We ran DFT-r2SCAN on Ni8Si2P(201) (C2/m, No. 12) (spin polarisation off) and found that its surface energy γ is 1.95 J/m².
We ran DFT-r2SCAN on the (101) surface of Y2Ir2Ga (Immm) and found that its surface energy γ is 1.45 J/m².
We ran DFT-r2SCAN on SnZnAsP(011) (I212121, No. 24) and found that its surface energy γ is 0.74 J/m².
We ran r2SCAN+rVV10 on L21 GaTaNi2(110) (spin polarisation off) and found that its work function φ is 4.61 eV.
When Zr6O(001) (P2221, No. 17) is calculated with DFT-r2SCAN, the surface energy γ is 1.80 J/m².
We ran DFT-HSE06 on high-temperature barium metagermanate and found that its calculated band gap Eg is 5.44 eV.
We ran DFT-r2SCAN on VCr2Li3O6(20-1) (C2/m, No. 12) and found that its CO adsorption energy (ΔE_ads) at a cationic metal or metalloid center is -0.44 eV.
When TaBe8Cd31Te40 (P1, No. 1) is calculated with r2SCAN+rVV10, the formation energy from the elements is -0.45 eV per atom.
We ran DFT-r2SCAN on the (211) surface of CoPd3 (Pm-3m) and found that its work function φ is 4.71 eV.
When MgSc2O (R-3m, No. 166) is calculated with DFT-r2SCAN, the degree of elongation of the equilibrium particle shape is 1.13, the equilibrium crystal shape (ECS) flatness is 1, the Wulff area fraction of the main facet family is 52 %, the Wulff-shape surface energy Σγ_hkl A_hkl/ΣA_hkl is 1.12 J/m², the formation energy of a 5 nm nanoparticle is -1.422 eV per atom and the Wadell sphericity of the Wulff polyhedron is 0.93.
When Zn3CdSe4(010) (Pmn21, No. 31) is calculated with r2SCAN+rVV10, the surface energy γ is 0.48 J/m².
When Zn_Sc in Sc6Ba5O14 (Cmc21, No. 36) is calculated with the study of a defect (r2SCAN, against HSE06's band edges, with one trapped carrier's self-interaction removed), the mid-gap defect formation energy in the most favourable chemical-potential limit is -0.05 eV.
We ran RPBE on Al2Pd5Y(001) (I4/mmm, No. 139) and found that its hydrogen adsorption energy calculated with the RPBE functional is -0.66 eV, its sulfur adsorption energy calculated with the RPBE functional is -2.39 eV and its hydrogen adsorption energy minus sulfur adsorption energy calculated with the RPBE functional is 1.73 eV.
When SnVO4 (I41md) is calculated with r2SCAN+U, the shear modulus G is 103 GPa and the Young's modulus of elasticity is 266 GPa.
We ran optB86b-vdW on ScSe2S (Cmcm, No. 63) and found that its mass density is 4.86 g/cm^3, its energy above the lowest-energy combination of other phases is 56 meV per atom and its density of states at the Fermi level is 0.15 per eV per atom.
We ran DFT-r2SCAN on MoZr2Si2(211) (P4/mbm, No. 127) and found that its surface energy γ is 2.17 J/m².
We ran HSE06+D3 on InBiS3 (Pnma, No. 62) and found that its net magnetization is 0.00 Bohr magnetons per atom.
We ran optB86b-vdW on GaPSe4 (P-42c, No. 112) and found that its formation energy from the elements is -0.23 eV per atom.
When HgAg2GeSe2S2 (Pc, No. 7) is calculated with DFT-r2SCAN, the mass density is 5.94 g/cm^3, the energy above the lowest-energy combination of other phases is -2 meV per atom and the E_coh is 2.91 eV per atom.
When Tl3SiTe3 (P-1) is calculated with r2SCAN+rVV10, the formation energy from the elements is -0.31 eV per atom.
When the dilute limit of P doping in rocksalt zirconium(IV) carbide is calculated with DFT-r2SCAN, the enthalpy of solution of P is -1.37 eV, the solution enthalpy ΔH_sol of P at the solid solubility limit is 1.03 eV and the P solute misfit volume ΔV is 10.6 Å3.
We ran r2SCAN+rVV10 on the (110) surface of NbZn2Ga (P4/mmm) and found that its surface energy γ is 2.19 J/m².
We ran DFT-HSE06 on Bi3SbTe6 (R-3m, No. 166) and found that its calculated Eg^dir is 0.71 eV and its calculated Eg (with SOC) is 0.10 eV.
We ran DFT-r2SCAN on MgZn3S4 (I-42m) and found that its calculated Eg^dir is 3.00 eV. Experiment gives Zn0.75Mg0.25S (alloy, P63mc) a band gap of 3.95 eV (film, 300 K, optical transmission).